At the DFT (PBEsol) level, FeCo2Pt (Pmm2) (+1.6% uniaxial strain along [010]) shows a volume of 12.0 Å³/atom.
Experiment gives GaAs (F-43m) a volume of 22.59 Å³/atom (diffraction). According to DFT-LDA, SC16 GaAs (Pa-3) has a volume of 20.4 Å³/atom.
According to PBE+U, strontium dysprosium manganese oxide (SrDyMn₄O₇) (C2) has a length of lattice vector a of 8.936 Å, a lattice parameter b of 9.297 Å, a c-axis length of 6.312 Å and a cell angle beta (conventional cell) of 134.9 °.
According to PET-OMAD-S (machine-learned potential), As1 Cl1 Cu1 Ga1 (I2₁2₁2₁) (pressure: 4 GPa) has a volume of 20.0 Å³/atom.
At the PET-OMat-S (machine-learned potential) level, ordered Ta₀.₅Nb₀.₅W (C2/m) shows a volume of 17.1 Å³/atom.
According to DFT-LDA, lithium gold copper selenide (LiAu₂CuSe₂) (P-6m2) has a calculated electronic band gap of 0.00 eV.
According to r2SCAN meta-GGA, GeSiO4 (P321) (+2% biaxial strain in the (0001) plane, other dimensions held) has an energy relative to the unstrained structure of 2.369 meV per atom and an average in-plane normal stress (+ tensile, − compressive) of 1.429 GPa.
As measured, CuZr (Pm-3m) has a = 3.262 Å (CsCl type). As measured, CuZr (amorphous, metallic glass) has a density of 7.33 g/cm³. At the DFT (PBEsol) level, CuZr (Pm-3m) shows a length of lattice vector a of 3.223 Å, a crystallographic density Dx of 7.676 g/cm^3, a ⟨dNN⟩ of 2.791 Å, a shortest bond length from Zr to its first coordination sphere of 2.791 Å and a first-shell Zr bond distance (max.) of 2.791 Å.